DFT results

Task: estimate the r2SCAN+rVV10 result for TmAgGeTe₃ in P3m1.
Answer: bulk modulus 50 GPa

Q: What does r2SCAN+U give for Ni2FeF6 in P42/mnm?
A: The largest atomic moment is 3.47 μB, the magnetisation is 0.00 T and the lead of parallel spins over the best other order is -20 meV per magnetic atom.

Q: What does GGA-PBEsol give for Li₃Ir₂ in P6₃/mmc?
A: The volume is 13.7 Å³/atom.

Q: What does r2SCAN meta-GGA give for Y₃Se₄ in Cmmm?
A: The net magnetic moment is 0.00 μB/atom.

Q: What does r2SCAN meta-GGA give for NaY₂S₃ in P6₃/mmc?
A: The density is 3.68 g/cm³, the energy above competing phases is 66 meV/atom, the cohesive energy is 5.15 eV/atom and the states at Fermi level is 0.33 per eV per atom.

Task: estimate the r2SCAN meta-GGA result for Na₂Si₂O₅ in P2₁.
Answer: net magnetic moment 0.00 μB/atom

Q: What does r2SCAN meta-GGA give for La2MgPd in P4/mmm?
A: The volume is 28.1 Å³/atom.

Q: What does GGA-PBEsol give for AgNb₆S₈ in P-6?
A: The formation energy is -1.07 eV/atom.

Q: What does strained cells' levels (r2SCAN, without spin-orbit coupling) give for BeSnSb₂ in I-42d?
A: The electrons' deformation potential is 1.0 eV.

Q: What does HSE06 hybrid DFT give for KCu₂SiS₂F₃ in P-4?
A: The volume is 22.7 Å³/atom.

Task: estimate the r2SCAN meta-GGA result for Ti₂InB₂ in P-6m2.
Answer: net magnetic moment 0.00 μB/atom

Q: What does r2SCAN meta-GGA give for KLaAl₄Si₄ in P-3m1?
A: The volume is 23.1 Å³/atom.

Q: What does rev-vdW-DF2 give for InMoS₃ in P312?
A: The formation energy is -0.77 eV/atom.

Task: estimate the HSE06, with r2SCAN's spin-orbit correction and a shift set by hand result for CdSn2O5 in Cmcm (wavelength: 355, thickness: 2000, diameter: 80, bias: 5, gap: HSE06, bands: semilocal, shift: 0.15) (remark: with an input set by hand).
Answer: calculated band gap in the photodiode 2.29 eV

Q: What does r2SCAN meta-GGA give for Mn8FeGe7N16 in P-4?
A: The net magnetic moment is 0.12 μB/atom.

Q: What does HSE06 hybrid DFT give for SnGe₂Si₅ in R-3m (temperature: 300) (remark: k-mesh untested)?
A: The mean lattice thermal conductivity with one isotope of each element at 300 K by the Boltzmann equation in HSE06 is 41.41 W/(m K).

Task: estimate the HSE06 hybrid DFT result for InAl₄N₅ in Cmc2₁.
Answer: volume 11.2 Å³/atom

Q: What does r2SCAN+rVV10 give for Pb₃SbF₉ in P4/nmm (remark: without LO-TO splitting)?
A: The highest zone-center phonon frequency is 499 cm-1.

Task: estimate the r2SCAN meta-GGA result for YNbN₂ in R3m.
Answer: bulk modulus 237 GPa

Q: What does r2SCAN meta-GGA give for vaterite CaCO₃ (C2 model)?
A: The bulk modulus is 71 GPa.
Experimentally, CaCO3 (calcite, R-3c) has a bulk modulus of 70.2 GPa.

Q: What does r2SCAN meta-GGA give for Dy₂InGe₂ in P4/mbm?
A: The volume is 22.5 Å³/atom.
When Dy2InGe2 (P4/mbm) is measured, the volume is 22.20 Å³/atom (120 K, diffraction).

Task: estimate the r2SCANh result for Ca₂Mg₃WC₄ in P-3m1.
Answer: net magnetic moment 0.00 μB/atom

Task: estimate the r2SCANh result for CsZr₂Ti₃NbO₁₃ in P-1.
Answer: formation energy -3.27 eV/atom

Task: estimate the Meep, on r2SCAN with the gap of HSE06 result for NaPb₂LaSnSe₅ in R3m.
Answer: wire-grid extinction ratio at 365 nm 59.8 dB and wire-grid transmittance at 365 nm 58 %

Task: estimate the PBEsol+U+V result for corundum-type V₂O₃ in R-3c (element: V).
Answer: mean U by linear response 6.08 eV, mean V to the ligands by linear response 1.12 eV and d share of the valence-band top by PBEsol+U+V 50 %

Q: What does r2SCAN meta-GGA give for BaN4 in Pnma?
A: The density is 3.92 g/cm³, the energy above competing phases is 64 meV/atom, the cohesive energy is 4.59 eV/atom and the states at Fermi level is 0.36 per eV per atom.

Task: estimate the r2SCAN+rVV10 result for the (001) surface plane of Pd₂S₃ in Pmmn.
Answer: ionization energy 5.11 eV

Q: What does DD-RSH-CAM with spin-orbit coupling give for RhBO₃ in R-3c?
A: The calculated band gap is 3.94 eV.

Q: What does r2SCAN meta-GGA give for LaCuAsO in P4/nmm?
A: The contrast of the reflectance between polarisations at 555 nm is 14 points.

Q: What does r2SCAN+rVV10 give for Ca₂Sb₂Te₂S₃ in P-3m1?
A: The formation energy is -1.18 eV/atom.

Task: estimate the r2SCAN meta-GGA result for the (301) surface plane of Ta₁₃Nb₂ in P4₂/mnm.
Answer: work function 3.86 eV

Q: What does r2SCAN+U give for RaBa₂Cu₂O₅ in Cmcm?
A: The net magnetic moment is 0.00 μB/atom.